ZnInSiN₃ [Cc, No. 9] by HSE06 -> volume 11.8 Å^3/atom
Ni₃Au₃Ga₂ [Pmmm, No. 47] by r2SCAN -> volume 13.9 Å^3/atom
dipotassium ditelluride (KTe) [P6̄2m, No. 189], at a pressure of 0.5 GPa by PBEsol (remark: doubtful: differences from other cells or methods may come from unequal k-meshes, smearings or other settings) -> volume 38.9 Å^3/atom [experiment: KTe (P-62m) at ambient pressure: volume 43.66 Å³/atom (diffraction)]
Al6Te2Se3S [P3m1] by HSE06+D3 -> volume 26.7 Å^3/atom
InGa2 [I4/mmm], +2% biaxial strain in the (001) plane by r2SCAN (remark: doubtful: the k-mesh, or the interpolation on it, may be too coarse) -> volume 21.3 Å^3/atom
CCl₃F₃Si [C2/m, No. 12], at a pressure of 6 GPa by optB88-vdW -> volume 16.0 Å^3/atom [experiment: CCl3F3Si (C2/m) at ambient pressure: volume 21.24 Å³/atom (diffraction)]
KBaSb [F4̄3m, No. 216] by LAK -> volume 48.0 Å^3/atom
Mg₄Co [Ibam, No. 72] by EAM (force field) (remark: doubtful: it relaxed to a cell whose proportions differ from the given one's by over 8%) -> volume 20.9 Å^3/atom
SrPb₂Te₂Se [Immm, No. 71] by PET-OMat-S (machine-learned potential) -> volume 34.4 Å^3/atom
ScVFe₂C [P4/mmm, No. 123] by PET-OMat-S (machine-learned potential) -> volume 12.0 Å^3/atom
HgGaSe₂ [I4/mcm, No. 140], at a pressure of 2 GPa by r2SCAN -> volume 23.4 Å^3/atom
NiAgF₄ [Cmmm, No. 65] by r2SCAN (remark: doubtful: the cells may be in different spin or electronic states, so their differences needn't come from the stated change) -> volume 12.7 Å^3/atom
CaAu₄Sb₂ [R3̄m, No. 166] by PBEsol -> volume 21.5 Å^3/atom
MnCo₄Te₆ [R3̄, No. 148], -1% biaxial strain parallel to (0001) by PET-OMat-S (machine-learned potential) (remark: not the ground state) -> volume 19.5 Å^3/atom
Ti2CoRuGe2 [Pmc21] by PBEsol -> volume 14.1 Å^3/atom
Fe₇Ni [Pmmm, No. 47], -1% biaxial strain parallel to (100) by EAM (force field) -> volume 11.4 Å^3/atom